First-principles data

crystal  symmetry  functional  mean atomic volume [A^3/atom]  expt.
lithium zirconium chloride  P-31m, trigonal  r²SCAN+rVV10  21.3  -
Sc(SO4)Cl  Pnma, orthorhombic  r²SCAN+rVV10  15.6  -
BaAl2SeI6  P1, triclinic  r²SCAN+rVV10  41.5  -
CaAlSnN3  R3m, rhombohedral  r2SCAN  12.4  -
Li2PtH2  I4/mmm, tetragonal  r2SCAN  9.9  -
dinitrogen pentoxide  C2/c, monoclinic  r²SCAN+rVV10  12.1  N2O5 (P63/mmc): volume = 11.89 Å³/atom (diffraction)
CuGaSi2As4  I-42m  HSE06  21.1  -
YAl3C3  P63/mmc, hexagonal  r²SCAN+rVV10  12.4  -
CeSbN  P4/nmm  r2SCAN  22.3  -
PbHfCl6  P-31c, trigonal  r²SCAN+rVV10  27.9  -
NaCoSe2  P-3m1  r2SCAN  18.8  -
Ni11P4  P1, triclinic  r2SCAN  11.3  -
Nb2Os  I4/mmm, tetragonal  r2SCAN  16.7  -
PdAsH  P42/mmc, tetragonal  r2SCAN  14.1  -
LaLuAl2O6  Pmn21  r2SCAN  10.5  -
Li2BAsO4  P21, monoclinic  r2SCAN  12.2  -